[r2SCAN+D3(BJ)-ATM] Mo₂SSe₃ [P6̄m2]: volume = 20 Å3/atom
[SevenNet-l3i5 (machine-learned potential)] AlInCo₄Fe₂ [R3̄m], +3.6% biaxial strain parallel to (0001): volume = 13 Å3/atom
[Stillinger-Weber (force field)] Zn₃CdS₂Te₂ [Cmm2], -1% biaxial strain parallel to (010): volume = 25 Å3/atom
[PBEsol] MoW₂NbSi₈ [Cmmm], -1.5% biaxial strain parallel to (100): volume = 13 Å3/atom
[PET-OMAD-S (machine-learned potential)] Nb₅TaN₆ [Cm], +3% biaxial strain parallel to (001): volume = 11 Å3/atom
[r2SCAN+rVV10] ditantalum pentoxide [Cm]: volume = 13 Å3/atom; vs measured: Ta2O5 (Pmmm): volume 12.73 Å³/atom (diffraction)
[MACE-MPA-0+D3(BJ) (machine-learned potential)] InGaSSe [P3m1]: volume = 26 Å3/atom
[PBEsol] VTa₃O₁₀ [Pm], +1.5% biaxial strain parallel to (100): volume = 14 Å3/atom